cubic Li3In (Fm-3m) / r²SCAN / formation enthalpy -0.28 eV per atom
2H epsilon-GaSe / r2SCAN+rVV10 / formation enthalpy -0.67 eV per atom [observed: formation enthalpy -159 kJ/mol (298 K)]
orthorhombic YAlS3 (Ama2) / r2SCAN+rVV10 / formation enthalpy -1.79 eV per atom
K3Li2Th3P4 (P-3m1) / r2SCAN+rVV10 / formation enthalpy -1.05 eV per atom
hexagonal RbSrAu4 (P6/mmm) / r²SCAN / formation enthalpy -0.54 eV per atom
orthorhombic Y2SnTe5Se2 (Cmcm) / r2SCAN+rVV10 / formation enthalpy -1.04 eV per atom
rhombohedral MnMoN2 (R3m) / r²SCAN / formation enthalpy -0.64 eV per atom
tetragonal MoO2 (I4_1/amd) / r²SCAN / formation enthalpy -1.92 eV per atom [observed: MoO2 (P21/c): formation enthalpy -588.9 kJ/mol (298 K)]
IrTeI (C2/m) / r2SCAN+rVV10 / formation enthalpy -0.22 eV per atom
KBiS2 (C2/c) / r2SCAN+rVV10 / formation enthalpy -0.90 eV per atom
tetragonal AcMgSnH (P4/nmm) / r2SCAN+rVV10 / formation enthalpy -0.73 eV per atom
tetragonal KAuCdPo2 (I-4m2) / r2SCAN+rVV10 / formation enthalpy -0.42 eV per atom
RbPt4Si4 (I4/m) / r2SCAN+rVV10 / formation enthalpy -0.70 eV per atom
RbNaGa2As2 (P-6m2) / r²SCAN / formation enthalpy -0.47 eV per atom
cubic W3Mo4Mn (Im-3m) / r²SCAN / formation enthalpy 0.04 eV per atom
orthorhombic CsKTeSe2 (Cmc2_1) / r²SCAN / formation enthalpy -0.99 eV per atom
rhombohedral CsSrBi6 (R-3m) / r²SCAN / formation enthalpy -0.30 eV per atom
LaPd2In (P63/mmc) / r²SCAN / formation enthalpy -0.85 eV per atom
BaZr2SnO6 (R3m) / r2SCAN+rVV10 / formation enthalpy -3.17 eV per atom
monoclinic CaPbSb2Br4 (P2_1/m) / r2SCAN+rVV10 / formation enthalpy -1.21 eV per atom
hexagonal Tl3BiF6 (P-6) / r²SCAN / formation enthalpy -2.12 eV per atom
RbAu (P42/nmc) / r²SCAN / formation enthalpy -0.31 eV per atom
Tl2Cu2Sn3Se8 (C2/m) / r²SCAN / formation enthalpy -0.40 eV per atom
Na2Zr(BO3)2 (R-3) / r²SCAN / formation enthalpy -2.80 eV per atom
trigonal CaCdAsH (P3m1) / r²SCAN / formation enthalpy -0.65 eV per atom
monoclinic InSiHSe4 (P2) / r2SCAN+rVV10 / formation enthalpy -0.35 eV per atom
TlSe-type TlInSe2 / r2SCAN+rVV10 / formation enthalpy -0.67 eV per atom
BaHSI (P63mc) / r2SCAN+rVV10 / formation enthalpy -1.48 eV per atom
hexagonal CsScI3 (P6_3/mmc) / r²SCAN / formation enthalpy -1.54 eV per atom
monoclinic PdTh2Te6 (Pm) / r2SCAN+rVV10 / formation enthalpy -1.01 eV per atom
orthorhombic KBr3 (Pbca) / r2SCAN+rVV10 / formation enthalpy -1.03 eV per atom
orthorhombic BaSrGeO4 (Pnma) / r²SCAN / formation enthalpy -2.74 eV per atom